Simulation summary

Compound & Space group & System & Method & Remark & Result & measured \\
\hline
MgSnZn2O4 & Pmm2 & - & vdW-DF2 & - & computed Eg^dir 1.725 eV & - \\
RbKI2O6 & Pm & - & vdW-DF3-opt2 & - & harmonic mean of the directional hole effective masses 0.499 mₑ & - \\
TiAu4Al3 & P4/mmm & - & DFT (r2SCAN) & - & theoretical density 11.70 g/cm³; average nearest-neighbor distance 2.757 Å; lattice constant a 4.335 Å; c-axis length 6.922 Å; average distance from the Au site to its 8 nearest neighbors 2.774 Å & - \\
HfPtZn4 & P6/mmm & - & hybrid DFT (HSE06) & - & computed band gap Eg 0.00 eV & - \\
CoPt5 & P-62m & - & HSE03 & doubtful: the run may have ended in a false, metastable or unconverged electronic or spin state & net magnetization 0.73 μ_B/atom & - \\
CuAu-ordered GaAlAs2 & P-4m2 & - & DFT (r2SCAN) & doubtful: two programs disagree under PBEsol & lattice thermal conductivity κL along c at 300 K 40.25 W/(m K) & Al0.5Ga0.5As (alloy, F-43m): thermal conductivity = 11 W/(m K) (alloy) \\
Na2HgBr4 & Cmmm & - & DFT (r2SCAN) & - & average electron effective mass 0.43 mₑ & - \\
CuNb2Sb3 & P-4m2 & uniaxially strained by -0.75% along [001] & DFT (PBEsol) & without LO-TO splitting & top zone-centre optical mode 233 cm-1 & - \\
Ti2Pt2S3Se5 & Pm & - & HSE06+D3(BJ) & - & ΔHf -0.91 eV per atom & - \\
Ti2TaW5 & C2/m & biaxial ε∥ = +1.5%, (001) plane & AM05 & - & computed band gap Eg 0.00 eV & - \\
MoNb5N6 & P-6m2 & - & DFT (r2SCAN) & - & N(E) within ~0.4 eV of EF 0.261 states/eV per atom & - \\
ZnAlGaSe3Te & P1 & - & DFT (r2SCAN) & - & theoretical density 4.818 g/cm³; average nearest-neighbor distance 2.450 Å; lattice constant a 5.686 Å; lattice parameter b 5.711 Å; c-axis length 6.802 Å; average distance d_avg from Al to the 4 nearest atoms 2.463 Å & - \\
LiScSe2 & P-3m1 & - & rSCAN & - & computed band gap Eg 1.36 eV & - \\
Cu2In2SSe3 & C2 & - & DFT (r2SCAN) & - & average distance d_avg from Se to the 4 nearest atoms 2.525 Å & - \\
CdPbBi2 & I-42d & - & MS-B86bl & - & N(E) within ~0.4 eV of EF 0.279 states/eV per atom & - \\
Pt8B3C & P422 & at the lattice parameters of Fe8B3C & DFT-LDA & - & N(E) within ~0.4 eV of EF 0.371 states/eV per atom & - \\
ScInS2 & P63/mmc & - & PET-OMAD-S (machine-learned potential) & - & ΔHf -1.36 eV per atom & - \\
Hf2ZnCd & P4/mmm & - & optB88-vdW & - & computed band gap Eg 0.00 eV & - \\
InAlP2 & P-4m2 & +3% biaxial strain in the (100) plane, other dimensions held & DFT (r2SCAN) & - & strain energy per atom 23.02 meV/atom; mean in-plane stress σ∥ (positive = tensile) 5.019 GPa & - \\
alpha-Bi2SeO5 & Aem2 & - & SevenNet-l3i5+D3(BJ) (machine-learned potential) & - & cell volume per atom 16.0 Å3/atom & volume = 15.91 Å³/atom (293 K, diffraction) \\
RuMo3CN & Imm2 & - & SCAN & - & N(E) within ~0.2 eV of EF 0.472 states/eV per atom & - \\
TiAu4 & I4/m & biaxial ε∥ = +1.6%, (110) plane & DFT (r2SCAN) & - & lowest optical-branch frequency at the BZ center (negative for an imaginary mode) 64.03 cm-1 & - \\
ZnPd5Al4 & P4/mmm & - & DFT (r2SCAN) & - & room-temperature resistivity 8.9 micro-ohm cm & - \\
Ba3SSe2 & Immm & at the lattice parameters of Sr3SSe2 & hybrid DFT (HSE06) & - & computed band gap Eg 2.39 eV & - \\
Zr2W3Al & R-3m & - & DFT (PBEsol) & - & cell volume per atom 17.8 Å3/atom & - \\
LiHfIrGe & F-43m & +1.5% [001]/[110] shear strain & B3PW91 & - & computed band gap Eg 2.18 eV & - \\
CsKH2S2 & Pm & -2% biaxial strain in the (100) plane & r²SCAN+SOC & - & cell volume per atom 27.2 Å3/atom & - \\
BeCdSe2 & Pmc21 & - & MGGAC & - & harmonic mean of the directional hole effective masses 0.545 mₑ & - \\
bromellite (beryllium oxide) & - & uniaxially strained by -2.25% along [0001] & HSE06+BSE & - & binding energy of the lowest zero-momentum exciton 0.665 eV; lowest bright exciton energy 8.935 eV; n(589 nm) with excitonic effects 1.790 & unstrained BeO (P63mc): refractive index = 1.73; unstrained BeO (wurtzite, P63mc): exciton binding energy = 175 meV \\
Fr2WOCl5 & I4mm & at 2 GPa & DFT (r2SCAN) & - & cell volume per atom 27.9 Å3/atom & - \\
Zn3Te2Se & Immm & - & DFT (r2SCAN) & - & cell volume per atom 22.0 Å3/atom & - \\
zinc metavanadate & Amm2 & biaxial ε∥ = +2%, (001) plane & LDA+U & - & computed Eg^dir 2.160 eV & unstrained ZnV2O6 (C2/m): smallest direct gap = 2.6 eV (powder, diffuse reflectance) \\